DFT results

| formula | space group | system | functional | remark | result | experiment |
|---|---|---|---|---|---|---|
| Al2Mg3Se6 | R3 | Al_Mg⁰ center, 33-atom cell | WC | doubtful: the moment doesn't fit the electron count, so bands are partly filled on this k-mesh | net spin magnetic moment per cell 0.778 μB; maximum local spin moment 0.111 μB | - |
| SrAuP | Immm | - | GGA-PBEsol | - | DOS within ~0.2 eV of E_F 0.109 states/eV per atom; polycrystalline shear modulus in the Voigt-Reuss-Hill approximation 39.75 GPa; isotropic Young's modulus in the Voigt–Reuss–Hill (VRH) scheme 100.7 GPa; VRH Poisson's ratio 0.267; v_L (polycrystal) 4.014 km/s; v_t (polycrystal) 2.262 km/s | - |
| Rb2S4ScY | - | (11-20) film, about 8 Å thick | DFT-LDA | - | EA 2.65 eV | - |
| Mg2PtSn | P4/mmm | Al_Pt center, 1 in 8 | HSE | - | DOS within ~0.4 eV of E_F 0.284 states/eV per atom | - |
| ilmenite-type zinc metatitanate | - | - | HSE | - | lattice parameter a 5.067 Å; c-axis lattice parameter 13.91 Å; density 5.192 g/cc; average nearest-neighbour interatomic distance 1.897 Å; closest atom–atom distance 1.865 Å | a = 5.078, c = 13.924 Å (single crystal, single-crystal X-ray diffraction), density = 5.12 g/cm³ (298 K) |
| Mg8NiPt2 | C2/m | - | MACE-MPA-0 (machine-learned potential) | - | heat of formation -0.43 eV/atom | - |
| B2CuO5Ra | C2 | - | LMBJ | - | maximum local spin moment 0.803 μB | - |
| Mo3WO8F8 | Imm2 | - | rev-vdW-DF2 | - | energy relative to the composition-weighted average of WO2F2 and MoO2F2 in their Cmcm forms 3.370 meV per atom | - |
| ordered Zr0.5Ti2.5O4 | Cmmm | - | GGA-PBEsol | - | power reflection coefficient at 589 nm 79.15 %; index of refraction n for 589 nm light 0.654; k (589 nm) 3.133; index of refraction n for 193 nm light 2.593; k (193 nm) 0.874 | - |
| hafnium tritelluride (HfTe3) | P2_1/m | Bi_Hf center, 1 in 8 | rVV10 | - | ΔE_sub 2.77 eV | - |
| Cl4Cs2F2Mn | I4/mmm | - | HSE | - | V/N 29.2 Å3/atom | - |
| CsCO3 | R-3c | neutral O vacancy, 40-atom cell | GGA-PBEsol | - | maximum local spin moment 0.226 μB | - |